Ta3TeSe5 [P3m1]; r²SCAN; net magnetic moment μ 0.00 μ_B/atom
Mg₃ScO₃N [P4/nmm]; HSE; calculated band gap 1.49 eV
NaScRhH₆ [F4̄3m]; r²SCAN; r2SCAN logarithmically averaged phonon energy ħω_log 36.5 meV; clean-limit London penetration depth (r2SCAN) 86 nm; clean-limit coherence length (r2SCAN) 236 nm; Fermi-surface variation of the superconducting energy gap Δ calculated with r2SCAN 38 %; r2SCAN product λ⟨ω²⟩ of EPC constant and mean square phonon frequency 2772 meV²
orthorhombic GeS; HSE; heat of formation -0.24 eV/atom [measured: formation enthalpy -69 kJ/mol (298 K)]
ZrRu₂Zn [Fm3̄m]; r2SCAN+rVV10; heat of formation -0.31 eV/atom
Rb₂InCrBr₆ [P1̄]; r2SCAN, averaged at 300 K; mean hole effective mass m_h* 0.59 m0
hexagonal GaS; r2SCAN with independent particles and vdW-DF-cx's gap; high-frequency dielectric constant ε_∞ in the independent-particle approximation 7.28; difference in optical absorption threshold between polarizations 1.00 eV [measured: electronic permittivity 6.7 (hexagonal, in the basal plane)]
La2Cu3Hg6Cd8 [R-3m]; r²SCAN; mean atomic volume 21.2 Å³ per atom
Ba₂BN₂Cl [R3̄m]; r2SCAN, of the electrons alone; birefringence Δn 0.015; optical refractive index 1.841
SnO [P21/c]; an independent-particle absorption spectrum (r2SCAN, shifted to HSE06's gap); birefringence (λ = 589 nm) 0.194; n at 589 nm 2.63; calculated absorption onset relative to the band gap 0.48 eV [measured: SnO (P4/nmm): refractive index 2.78 (at 589 nm)]
PrRh₂IrB₂ [P6/mmm]; r2SCAN+rVV10; density 11.45 g cm⁻³; decomposition energy (negative if stable) 39 meV atom⁻¹; electronic density of states at the Fermi level N(E_F) 0.46 per eV per atom
PbSnO₃ [R3c]; r²SCAN; heat of formation -1.58 eV/atom
SrCu₂ [P6/mmm]; isotropic Eliashberg theory in PBEsol; superconducting critical temperature T_c from the isotropic Eliashberg equations 0.0 K
RaBaPb [Pnma]; HSE; mean atomic volume 47.7 Å³ per atom
LuBi₂ScO₆ [R3]; r2SCAN+D4; density 8.51 g cm⁻³; decomposition energy (negative if stable) 40 meV atom⁻¹
Ta₂ReS₆ [Cm]; r2SCAN with spin-orbit coupling; r2SCAN average energy separation of spin-split bands at the Fermi level 45 meV
YScCl3 [C2/m], gap: HSE06, wavelength: 1550, thickness: 500; an independent-particle absorption spectrum (r2SCAN+rVV10, shifted to HSE06's gap) (remark: on HSE06's gap); optical absorption coefficient α at 1550 nm 0.00 per μm; theoretical maximum solar cell efficiency for a film 500 nm thick 32.0 %; n at 1550 nm 2.93; birefringence (λ = 1550 nm) 0.225
Hg3In2Se6 [Cm]; HSE; calculated band gap 0.81 eV
Y₃Ag₅ [P6̄2m]; r2SCAN, from the Fermi surface; mean plasma frequency 3.32 eV
NaBaCeSbO₆ [F4̄3m]; r2SCAN+rVV10; mean atomic volume 14.7 Å³ per atom
Pb₂InSe₂I [P3m1]; r2SCAN+rVV10; heat of formation -0.59 eV/atom
TiRh [P4/mmm]; r²SCAN; density 8.50 g cm⁻³; decomposition energy (negative if stable) 24 meV atom⁻¹; cohesive energy per atom 5.85 eV/atom; electronic density of states at the Fermi level N(E_F) 1.12 per eV per atom [measured: TiRh (phase not stated): density 8.31 g/cm³]
TiNb4Cu [P4/nmm]; r²SCAN; net magnetic moment μ 0.00 μ_B/atom
Cd(OH)Br [C2/m]; at 0 K, the Pockels tensor; max. clamped EO coefficient r_ij 0.00 pm/V; clamped (n³r/ε)_max with ε along the field 0.00 pm/V; largest n³r at constant strain 0.00 pm/V
Sr₂CdGe₃N₆ [I4̄2d], treated as non-magnetic; r2SCAN+rVV10; mean atomic volume 13.8 Å³ per atom
gamma-MnO2 [C2/m]; r2SCAN+U; mean atomic volume 9.7 Å³ per atom [measured: volume 9.73 Å³/atom (diffraction)]
TaH [P4/mbm], treated as non-magnetic; r²SCAN; density 14.78 g cm⁻³; electronic density of states at the Fermi level N(E_F) 0.23 per eV per atom [measured: TaH (phase not stated): density 15.1 g/cm³ (298 K)]
Mo₄TcSiB₂ [I4/mcm]; r²SCAN; hyperbolic window width ΔE 0.00 eV; C*_ab 9; L* 80; CIE a* 4; b* color value (+ yellow, − blue) 8; minimum plasma frequency over polarization directions 4.36 eV
YIrC2 [Amm2]; GGA-PBEsol; intrinsic resistivity at 300 K 36.3 μΩ·cm
GaP, carriers: holes; a model fitted to full electron-phonon transport (PBEsol, on bands fitted to HSE06's, with spin-orbit coupling); maximum p-type power factor (direction-averaged, from a model fitted to full matrix elements) 28 μW/(cm K²)
Ti₂AlB₂ [P6̄m2]; GGA-PBEsol; PBEsol (∂P/∂T)_V at room temperature 3.04 MPa/K
Ba2PbBrF5 [P4mm]; r2SCAN+rVV10; heat of formation -3.42 eV/atom